Calculated properties

MACE-MPA-0 (machine-learned potential) predicts that Mn2Fe2Co10NiPd (I4/mmm) (+2% biaxial strain in the (001) plane) has an energy relative to the unstrained cell of 2.995 meV/atom and a mean in-plane stress, positive in tension of 1.864 GPa.
RPBE gives Co2RhRu (Cmmm, No. 65) (under biaxial strain of +1.6% in the (001) plane, other dimensions fixed) a density of states within about 0.2 eV of the Fermi level of 1.383 states/eV per atom, a mean Fermi velocity of 3.471 10⁵ m/s, a spin polarisation near the Fermi level of -8.56 % and a largest spin moment on one atom of 1.088 μB.
PW91 predicts that TiZrO4 (I41/a) has a theoretical smallest direct gap of 3.332 eV. As measured, TiZrO4 (alloy, Pbcn) has a band gap of 3.65 eV (diffuse reflectance at room temperature).
r2SCAN gives WSiC2 (P3m1, No. 156) (P3m1 configuration, 12% heteroatomic pairs) a formation energy of 0.12 eV per atom.
LAK predicts that ordered HgS0.2Te0.8 (R3m, No. 160) has a density of states within about 0.2 eV of the Fermi level of 0.047 states/eV per atom.
PET-OMat-S (machine-learned potential) predicts that NaTl-type CdLi (Fd-3m, No. 227) has a lowest optical phonon at the zone centre (negative if imaginary) of 110.6 cm⁻¹.
LDA gives Zn5CdS3Se3 (Cm, No. 8) a formation energy of -0.72 eV per atom.
rev-vdW-DF2 gives HgB2CSi (Pmn21) a volume of 13.8 Å³ per atom.
PBE predicts that FeCr5Se3Te3 (P3m1, No. 156) has a density of states within about 0.4 eV of the Fermi level of 0.706 states/eV per atom, a spin polarisation near the Fermi level of 25.33 % and a largest spin moment on one atom of 3.033 μB.
PET-OMat-S (machine-learned potential) predicts that CuAu-ordered InGaSb2 (P-4m2) has a bulk modulus of 39 GPa.
SevenNet-l3i5 (machine-learned potential) gives Al3Ga2CuO8 (Cm, No. 8) (shear strain of +2.25% between the [001] and [010] directions) an energy relative to the unstrained cell of 0.637 meV/atom and a shear stress of 1.315 GPa.
PBE predicts that rutile TiO2 (keeping the MoO2 lattice) has a mean distance to the nearest neighbour of 2.025 Å and a mean distance from the Ti site to its 6 nearest neighbours of 2.038 Å.
PET-OMat-S (machine-learned potential) gives LaSb2 (Cmce) (+2.4% biaxial strain in the (001) plane) an energy relative to the unstrained cell of 11.54 meV/atom and a mean in-plane stress, positive in tension of 2.352 GPa.
PBE gives ordered Zr0.5Ti0.5Si0.75Ge0.25 (Pm, No. 6) (under biaxial strain of +2.4% in the (100) plane, other dimensions fixed) a mean distance to the nearest neighbour of 2.602 Å, a shortest distance from Si to its first shell of neighbours of 2.474 Å and a longest distance from Si to its first shell of neighbours of 3.023 Å.
GW (G₀W₀@PBE) gives K2Te (Fm-3m) (+2.25% shear strain between [001] and [110]) a theoretical smallest direct gap of 4.016 eV.
revPBE+D3(BJ) gives ordered In0.5Ga0.5S0.5Te0.5 (Pmn21, No. 31) a theoretical smallest direct gap of 1.124 eV.
SevenNet-l3i5 (machine-learned potential) gives CoNiSi2 (Pmn21) (-1.5% biaxial strain in the (100) plane) (remark: doubtful: it relaxed to a cell whose proportions differ from the given one's by over 8%) an energy relative to the unstrained cell of 1.160 meV/atom and a mean in-plane stress, positive in tension of -0.974 GPa.
WC gives TaFe3 (Fm-3m) an elastic constant C12 of 192.6 GPa, an elastic constant C44 of 111.4 GPa, a largest spin moment on one atom of 2.523 μB, a Poisson's ratio (Hill average) of 0.334, a longitudinal speed of sound in a polycrystal of 5.477 km/s and a transverse speed of sound in a polycrystal of 2.734 km/s.
LDA predicts that TaNbCN (Pmm2) (remark: doubtful: it includes the strain energy of another functional's geometry) has a formation energy of -0.92 eV per atom.
PBEsol gives MnCoNi2 (Pmmm) a volume of 10.7 Å³ per atom.
GFN1-xTB (tight binding) predicts that type-VIII clathrate Si (uniaxially strained by +3.6% along [001]) has a volume of 24.5 Å³ per atom. In the lab, unstrained Si (Fd-3m) shows a volume of 20.02 Å³/atom (300 K, diffraction).
PBEsol predicts that Mg3CdZn2S6 (P3m1) has a lattice constant a of 3.944 Å, a lattice constant c of 19.39 Å, a density of 3.232 g/cm³ and a mean distance to the nearest neighbour of 2.389 Å.
PBEsol predicts that MoCo (Pm-3m, No. 221) (remark: not the ground state) has a volume of 13.0 Å³ per atom.
PBE predicts that ordered Ga0.5Al0.5P0.5Sb0.5 (I212121, No. 24) (shear strain of +3.6% between the [100] and [001] directions) has a hole mass (harmonic mean over directions) of 0.150 m_e, an energy relative to the unstrained cell of 4.608 meV/atom and a shear stress of 1.626 GPa.
PBEsol predicts that AlGaInScO6 (R3, No. 146) ((0001)-plane biaxial strain: -1.5%) has an energy relative to the unstrained cell of 6.437 meV/atom and a mean in-plane stress, positive in tension of -6.272 GPa.
PBE predicts that KAlF4 (I-4m2) (remark: without LO-TO splitting) has a highest zone-center phonon frequency of 759 cm⁻¹.
rev-vdW-DF2 predicts that Zn3GeO4 (R3m, No. 160) has a formation energy of -1.40 eV per atom.
PBEsol predicts that Pb5OS4 (I4/mmm, No. 139) has a volume of 24.0 Å³ per atom.
r²SCAN+rVV10 predicts that S (P3221, No. 154) has a volume of 24.7 Å³ per atom. Experimentally, S (Fddd) has a volume of 25.76 Å³/atom (298 K, diffraction).
rev-vdW-DF2 predicts that ordered Cd0.5Zn0.5SnO2 (Imm2, No. 44) has a formation energy of -1.21 eV per atom.
PBEsol predicts that AlIn3N3Sb (Pmm2, No. 25) (shear strain of +2.4% between the [100] and [001] directions) has a mean distance to the nearest neighbour of 2.136 Å, a shortest distance from Al to its first shell of neighbours of 1.935 Å and a longest distance from Al to its first shell of neighbours of 1.935 Å.
PBE predicts that B2 AlNi (Pm-3m, No. 221) ((001)-plane biaxial strain: +0.5%) has a density of states within about 0.2 eV of the Fermi level of 0.426 states/eV per atom, a mean Fermi velocity of 7.246 10⁵ m/s, an energy relative to the unstrained cell of 0.195 meV/atom and a mean in-plane stress, positive in tension of 0.559 GPa.